PbB₂SiO₆ (space group R-3, No. 148), on the lattice of PbB2GeO6 / DD-r²SCANH / calculated minimum direct energy gap: 7.224 eV
Ge3Si (space group P-4m2), at 8 GPa / HSE06 / calculated minimum direct energy gap: 1.146 eV
chalcostibite CuSbS₂ (space group Pnma, No. 62), -2.4% uniaxial strain along [010] / GLLB-SC / calculated minimum direct energy gap: 2.262 eV; vs lab value: unstrained CuSbS2 (Pnma): smallest direct gap 1.45 eV (powder, diffuse reflectance)
wurtzite MgTe / HSE06 / calculated minimum direct energy gap: 3.307 eV; vs lab value: band gap 3.49 eV (β, wurtzite, direct)
Na₂SiSeO₆ (space group R3, No. 146), +1.5% biaxial strain in the (11-20) plane / GW (G0W0 from r²SCAN) / calculated minimum direct energy gap: 6.042 eV
MgZn₆Se₆Te (space group R3m, No. 160) / HSE06 / calculated minimum direct energy gap: 1.315 eV
RbCa₂Cl₅ (space group Immm, No. 71) / r²SCAN+D3(BJ) / calculated minimum direct energy gap: 5.413 eV
CdZnSSe (space group P3m1) / HSE06 / calculated minimum direct energy gap: 1.887 eV; vs lab value: Cd0.5Zn0.5S0.5Se0.5 (wurtzite, P63mc): band gap 2.43 eV (film, 300 K, optical transmission)
Ti₂Fe₃P₂ (space group R3m, No. 160), on the lattice of Ti2Ru3P2 / HSE06 / calculated minimum direct energy gap: 1.678 eV
InAl3As3P (space group P3m1) / r2SCAN / calculated minimum direct energy gap: 1.559 eV
FrKTiCl6 (space group F-43m) / optB86b-vdW / calculated minimum direct energy gap: 2.178 eV
LiBaAs (space group P-6m2) / GW (G0W0 from PBEsol) / calculated minimum direct energy gap: 1.087 eV
CaGeTe₂ (space group P4/mmm, No. 123) / ωB97X / calculated minimum direct energy gap: 4.539 eV
Ga5AlP4As2 (space group P3m1), +1% uniaxial strain along [11-20] / HSE06 / calculated minimum direct energy gap: 1.599 eV / strain energy per atom: 0.827 meV atom⁻¹ / σ_uniaxial (tensile > 0): 1.217 GPa
CsH₂N (space group P2₁/m, No. 11) / HSE06 / calculated minimum direct energy gap: 3.417 eV
RbKS (space group F-43m, No. 216) / PBEsol / calculated minimum direct energy gap: 2.502 eV
Mg₃CdO₄ (space group Pmmm, No. 47), on the lattice of Mg3ZnO4 / DD-r²SCANH / calculated minimum direct energy gap: 6.614 eV
SrCaGe₂Se₄ (space group P2/m, No. 10), +2.4% biaxial strain in the (001) plane, other dimensions held / WC / calculated minimum direct energy gap: 1.232 eV
As₂Se₃ (space group P-3m1, No. 164), +2.4% biaxial strain in the (0001) plane / HSE06+D3 / calculated minimum direct energy gap: 0.926 eV / strain energy per atom: 10.48 meV atom⁻¹ / mean in-plane stress (negative in compression): 2.959 GPa; vs lab value: unstrained As2Se3 (phase not stated): smallest direct gap 2.0 eV (single crystal, 300 K, optical absorption)
AgBC₄N₄ (space group P-43m, No. 215), +2.25% uniaxial strain along [111] / RS-DDH / calculated minimum direct energy gap: 8.220 eV
Ba₂SrAs₂ (space group P-3m1, No. 164), -0.75% biaxial strain in the (0001) plane / mBJ / calculated minimum direct energy gap: 1.403 eV
Cd₄SSeTe₂ (space group R3m, No. 160) / HSE06 / calculated minimum direct energy gap: 0.906 eV
Sc2GaN3 (space group Cmcm) / r2SCAN / calculated minimum direct energy gap: 1.174 eV
InGa₃P₃As (space group R3m, No. 160) / HISS / calculated minimum direct energy gap: 2.118 eV